MACE-MPA-0 (machine-learned potential) predicts that ScPt2Cd (P4/mmm) has a stiffness matrix element C44 of 66.04 GPa and a Hill-averaged Poisson ratio of 0.351.
r²SCAN gives SnGe12Si (R3m) a unit cell dimension a of 4.049 Å, a lattice parameter c of 69.42 Å, a calculated density of 5.148 g/cm^3 and a mean nearest-neighbour distance of 2.457 Å.
r²SCAN gives GaB4As3P2 (R3m) a calculated density of 4.607 g/cm^3, a mean nearest-neighbour distance of 2.050 Å, a unit cell dimension a of 3.416 Å and a lattice parameter c of 42.77 Å.
GGA-PBEsol gives rhombohedral potassium lutetium telluride (KLuTe₂) (R3̄m) a conduction-band effective mass of 0.42 mₑ.
LAK predicts that tetragonal Sc-Ir-In compound Sc₅IrIn₄ (P4/mmm) (+1% (001) biaxial strain, out-of-plane dimension fixed) has an electronic density of states near the Fermi level (within about 0.2 eV) of 0.737 states/eV per atom.
As measured, ZnSe (F-43m) has a volume of 22.76 Å³/atom (diffraction). r²SCAN predicts that zinc-blende ZnSe has an average volume per atom of 22.7 A^3/atom.
SevenNet-0 (machine-learned potential) predicts that tetragonal potassium gold selenide (KAuSe₂) (P4/mbm) has a stiffness matrix element C44 of 3.68 GPa, a Hill-averaged Poisson ratio of 0.330, a longitudinal wave velocity of the polycrystalline aggregate of 1.903 km/s, a transverse elastic wave velocity in the polycrystal of 0.959 km/s and a Debye temperature (elastic) of 104.2 K.
SG4 gives triclinic CdSnAsP (P1) a calculated E_g of 0.00 eV.
GGA-PBEsol predicts that trigonal Li₂Ta₂SeTe₃ (P3m1) has a conduction-band effective mass of 0.41 mₑ.
HSE12 gives orthorhombic W-Rh-Co compound WRh₂Co (Ama2) (remark: doubtful) an average volume per atom of 13.5 A^3/atom.
revTPSS gives tetragonal potassium oxopentachloromolybdate(V) (K₂MoOCl₅) (I4mm) a magnetic moment per atom of 0.11 μB per atom.
optB88-vdW predicts that triclinic Rb₂GeBr₃Cl₂I (P1) (remark: doubtful: it includes the strain energy of another functional's geometry) has an energy per atom referenced to the Cm-ordered phase with 60% unlike pairs of -4.858 meV/atom.